First-principles data

When H4Si5C2O8 (space group No. 82) is calculated with r2SCAN+rVV10, the calculated band gap is 6.15 eV.

When Sr2YSnN3 (space group P21/m) is calculated with r2SCAN meta-GGA, the calculated band gap is 0.71 eV.

When TlCsGe2Te3 (space group No. 198) is calculated with HSE06 hybrid DFT, the calculated band gap is 1.69 eV.

When In2FeSe3S (space group No. 76) is calculated with r2SCAN+rVV10, the calculated band gap is 0.28 eV.

We ran HSE06 hybrid DFT on NbAlCaSrO6 (space group No. 146) and found that its calculated band gap is 4.82 eV.

Experiment gives AlPO4 (phase not stated) an optical gap of 8.1 eV. When aluminum phosphate (AlPO4) (space group No. 22) is calculated with r2SCAN meta-GGA, the calculated band gap is 4.35 eV.

When IrTe2 (C2/m) is measured, the band gap is 0 eV (a metal, no gap). When 1T-iridium ditelluride is calculated with r2SCAN+rVV10, the calculated band gap is 0.00 eV.

We ran HSE06 hybrid DFT on Te2Se4 (space group C2/m) and found that its calculated band gap is 1.01 eV.